Calculated properties

With PBEsol, we obtain for Ca4Ni2RuC5 (C2) a phonon-limited resistivity at 300 K along the best direction of 41.37 μΩ cm, a ratio of the highest to the lowest resistivity by direction of 53.60, a phonon-limited resistivity at 77 K by Ziman's formula of 16.03 μΩ cm, a rise of the phonon-limited resistivity with temperature at 300 K of 0.387 % per K, a Drude lifetime of the electrons at 300 K of 14.5 fs and a plasma energy in PBEsol of 1.81 eV. With r2SCAN, we obtain for ScAlCO (R-3m) (temperature: 300) a lattice thermal conductivity in its best direction at 300 K by the Boltzmann equation in r2SCAN of 17.38 W/(m K), a mean lattice thermal conductivity with one isotope of each element at 300 K by the Boltzmann equation in r2SCAN of 17.20 W/(m K), a share of the heat-carrying phonons' scattering that is by four-phonon collisions at 300 K by the Boltzmann equation in r2SCAN of 5.1 %, a free path beyond which half of the heat is carried at 300 K by the Boltzmann equation in r2SCAN of 66.1 nm, a lattice thermal conductivity along a at 300 K by the Boltzmann equation in r2SCAN of 17.38 W/(m K) and a lattice thermal conductivity along b at 300 K by the Boltzmann equation in r2SCAN of 17.38 W/(m K). With r2SCAN, we obtain for Sr2Rh12Sn7 (P-6) a mean ε2 of the transitions between bands from 800 to 2500 nm of 47.4, a mean absorption of a small sphere in water from 700 to 1350 nm of 4.6 μm² per μm³ and a mean absorption of a small sphere in water from 400 to 700 nm of 19.6 μm² per μm³. With phonons at Γ and the response to a field (r2SCAN), we obtain for BaMg2P2 (P-3m1) a static permittivity, as AMSET was given it of 14.2 and a polar phonon's effective energy of 34 meV. Calculations on MgMo2O4 (Fd-3m) with Meep, on r2SCAN+U with the gap of HSE06 yield a wire-grid extinction ratio at 248 nm of 6.7 dB and a wire-grid transmittance at 248 nm of 77 %. Calculations on Sc2BC2 (I4/mmm) with phonons alone in r2SCAN, at 300 K yield a mean free path of electrons at 300 K in r2SCAN, with any correction for spin-orbit coupling of 8.1 nm and a phonon-limited resistivity at 300 K in r2SCAN, with any correction for spin-orbit coupling of 19.99 μΩ cm. With G0W0@r2SCAN, with spin-orbit coupling where it matters, averaged at 300 K, over all directions, we obtain for langasite-type Ba3Ga3NbSi2O14 a mean hole mass by G0W0 of 4.18 mₑ. With r2SCAN, we obtain for CdP4 (P21/c) a volume of 20.7 Å³ per atom. In the lab, it shows a volume of 20.67 Å³/atom (diffraction). Calculations on ordered Ge0.125Si0.875 (P-43m) (temperature: 300, mass of: Ge, mass: 28.1) with Boltzmann equation in the hybrid HSE06, with Ge's mass set to 28.1 yield a share of the lattice thermal conductivity that is tunnelling between modes at 300 K by the Boltzmann equation in HSE06, with one element's mass changed of 1.00 %, a share of the heat-carrying phonons' scattering that is by four-phonon collisions at 300 K by the Boltzmann equation in HSE06, with one element's mass changed of 7.0 %, a free path beyond which half of the heat is carried at 300 K by the Boltzmann equation in HSE06, with one element's mass changed of 609.5 nm, a lattice thermal conductivity along a at 300 K by the Boltzmann equation in HSE06, with one element's mass changed of 146.98 W/(m K), a lattice thermal conductivity along b at 300 K by the Boltzmann equation in HSE06, with one element's mass changed of 146.98 W/(m K) and a lattice thermal conductivity along c at 300 K by the Boltzmann equation in HSE06, with one element's mass changed of 146.98 W/(m K). With r2SCAN, we obtain for the (110) surface of Hf6Zr3N (Cmc21) a work function of 3.59 eV. With r2SCAN+rVV10, we obtain for tetragonal SrBi2Ta2O9 a density of 9.04 g/cm³, an energy above competing phases of 16 meV/atom and a cohesive energy of 6.17 eV/atom. Experiment gives SrBi2Ta2O9 (Cmc21) a density of 8.801 g/cm³ (from XRD lattice parameters). With r2SCANh, we obtain for Li2Mg3Si2 (R3m) a volume of 18.2 Å³ per atom.